CaPd₂Sn₂ (No. 12) was studied in r2SCAN meta-GGA, where its calculated band gap equals 0.00 eV.
Within HSE06 hybrid DFT, NaCu₂H₃S₂O₁₀ (No. 12) is found to have a calculated band gap of 4.21 eV.
Within HSE06 hybrid DFT, Pt₆InBi (No. 123) is found to have a calculated band gap of 0.00 eV.
CdTe (R-3m) was studied in HSE06 hybrid DFT, where its calculated band gap equals 1.69 eV. Measurements on CdTe (F-43m) find a band gap of 1.45 eV (bulk).
RbK₂H₃ (No. 71) was studied in HSE06 hybrid DFT, where its calculated band gap equals 4.23 eV.
Within HSE06 hybrid DFT, Y₃ScP₄ (No. 13) is found to have a calculated band gap of 0.00 eV.
Ag₃GaS₃ (No. 14) was studied in HSE06 hybrid DFT, where its calculated band gap equals 1.31 eV.
Within HSE06 hybrid DFT, C10H10Br2Cl4N2O2U (C2/m) is found to have a calculated band gap of 4.28 eV.
Na3LaU2Se6 (C2/m) was studied in HSE06 hybrid DFT, where its calculated band gap equals 0.84 eV.
La₃Zn₂Ge₄ (No. 12) was studied in r2SCAN meta-GGA, where its calculated band gap equals 0.00 eV.
Within HSE06 hybrid DFT, Ba₂PAt (No. 166) is found to have a calculated band gap of 1.97 eV.
ThTi₂O₆ (No. 12) was studied in HSE06 hybrid DFT, where its calculated band gap equals 4.68 eV.
Within HSE06 hybrid DFT, Pd3SbAs (C2/m) is found to have a calculated band gap of 0.00 eV.
BiSc₃Te₂ (No. 71) was studied in HSE06 hybrid DFT, where its calculated band gap equals 0.00 eV.
Within r2SCAN+U+rVV10, Li2WCl6 (R-3) is found to have a calculated band gap of 1.72 eV.
Within r2SCAN meta-GGA, perovskite-type ErRh₃B (remark: 4f levels left out) is found to have a calculated band gap of 0.00 eV.
Within HSE06 hybrid DFT, CsBe₂UF₈ (No. 155) is found to have a calculated band gap of 3.28 eV.
NaSr2UF8 (I4/mmm) was studied in HSE06 hybrid DFT, where its calculated band gap equals 2.39 eV.
SbAs (No. 198) was studied in HSE06 hybrid DFT, where its calculated band gap equals 0.84 eV. When SbAs (R3m) is measured, the band gap is 0 eV (metallic, no gap).
Within HSE06 hybrid DFT, Rb2KCrH6 (Fm-3m) is found to have a calculated band gap of 5.12 eV.
Within r2SCAN meta-GGA, ScPd₇Ge₂ (No. 139) is found to have a calculated band gap of 0.00 eV.
NaLi₂CeBi₂ (No. 164) was studied in HSE06 hybrid DFT, where its calculated band gap equals 0.53 eV.
Rb₂UCl₄F₂ (No. 12) was studied in HSE06 hybrid DFT, where its calculated band gap equals 3.56 eV.
Na₂Ca₂OsO₆ (No. 12) was studied in HSE06 hybrid DFT, where its calculated band gap equals 1.59 eV.
CuP₂O₆ (No. 15) was studied in r2SCAN meta-GGA, where its calculated band gap equals 2.18 eV.
Within HSE06 hybrid DFT, Ba₂La₂CoW₂O₁₂ (No. 166) is found to have a calculated band gap of 3.12 eV.
Ga₃AlN₄ (No. 8) was studied in GW (G0W0@r2SCAN), where its calculated band gap equals 4.09 eV. Measurements on Ga3AlN4 (alloy, P63mc) find a band gap of 3.95 eV (film, 106 nm, 300 K, spectroscopic ellipsometry).
Within HSE06 hybrid DFT, arsenopyrite-type RuSbS is found to have a calculated band gap of 1.54 eV.
Within HSE06 hybrid DFT, Rb₂Li₂ZrO₄ (No. 12) is found to have a calculated band gap of 5.10 eV.
Within r2SCAN meta-GGA, Ca₂AlRuO₆ (No. 12) is found to have a calculated band gap of 1.26 eV.
Within r2SCAN+U+rVV10, MnAl₂I₆Br₂ (No. 12) is found to have a calculated band gap of 3.23 eV.
Within HSE06 hybrid DFT, AgMgP₂O₇ (No. 5) is found to have a calculated band gap of 2.22 eV.